CdZn(SeCN)4 (I-4): theory against experiment

### Volume
| source | value | notes |
|---|---|---|
| r²SCAN | 22.07 Å³/atom | calculated |
| measured | 21.24 Å³/atom | 291 K, diffraction |

### Density
| source | value | notes |
|---|---|---|
| r²SCAN | 3.21 g/cm³ | calculated |
| measured | 3.338 g/cm³ | tetragonal, single crystal, X-ray density |